Calculated properties

When monoclinic Cs2PbSe3 (space group C2/m) is calculated with MACE-MPA-0+D3(BJ) (machine-learned potential), the Voigt–Reuss–Hill shear modulus is 5.60 GPa, the E_VRH is 14.91 GPa, the VRH Poisson's ratio is 0.331, the longitudinal sound speed in the polycrystalline material is 2.123 km s⁻¹, the transverse sound velocity vt of the polycrystalline aggregate is 1.067 km s⁻¹ and the ΘD (elastic) is 104.2 K.

When tetragonal CdO (space group P42/mnm) is calculated with PET-MAD-S 1.6 (machine-learned potential), the Voigt–Reuss–Hill shear modulus is 11.70 GPa, the E_VRH is 33.71 GPa, the C11 is 94.76 GPa, the C12 is 87.22 GPa, the C13 is 105.1 GPa and the C33 is 160.4 GPa.

We ran PET-OMat-S (machine-learned potential) on hexagonal NiPdSi (space group P63/mmc) and found that its Voigt–Reuss–Hill shear modulus is 65.68 GPa, its E_VRH is 175.8 GPa, its C11 is 308.4 GPa, its C12 is 186.4 GPa, its C13 is 123.6 GPa and its C33 is 211.8 GPa.

We ran LDA on Ge (at 1.5 GPa) and found that its Voigt–Reuss–Hill shear modulus is 51.99 GPa, its E_VRH is 128.3 GPa, its C11 is 130.8 GPa, its C12 is 55.24 GPa and its C44 is 64.37 GPa. In the lab, Ge (Fd-3m) shows a Young's modulus of 131.6 GPa (isotropic aggregate from single-crystal elastic data) and a C44 of 67.1 GPa (at room temperature, by ultrasonic waves, on a single crystal). In the lab, Ge (Fd-3m) at ambient pressure shows a C11 of 129 GPa (single crystal, 300 K) and a C12 of 48 GPa (single crystal, 300 K). In the lab, Ge (cubic, Fd-3m) at ambient pressure shows a shear modulus of 53.82 GPa (298 K).

When orthorhombic CO4Si (space group Cmmm) is calculated with SevenNet-l3i5+D3(BJ) (machine-learned potential) (remark: doubtful: it relaxed to a cell whose proportions differ from the given one's by over 8%), the Voigt–Reuss–Hill shear modulus is 182.2 GPa, the E_VRH is 502.5 GPa and the VRH Poisson's ratio is 0.379.

When cubic AgRu3 (space group Pm-3m) is calculated with PET-OMat-S (machine-learned potential), the Voigt–Reuss–Hill shear modulus is 98.89 GPa, the E_VRH is 259.9 GPa, the C11 is 326.7 GPa, the C12 is 186.1 GPa, the C44 is 124.3 GPa and the VRH Poisson's ratio is 0.314.

When B1 InN (on the lattice of HfN) is calculated with LDA, the Voigt–Reuss–Hill shear modulus is 152.6 GPa, the E_VRH is 392.5 GPa, the C11 is 522.5 GPa, the C12 is 197.2 GPa and the C44 is 146.2 GPa.

When SrZrN2 (space group R-3m) is calculated with PBEsol, the Voigt–Reuss–Hill shear modulus is 116.8 GPa, the E_VRH is 282.9 GPa, the C11 is 325.0 GPa, the C12 is 82.80 GPa and the C13 is 76.48 GPa.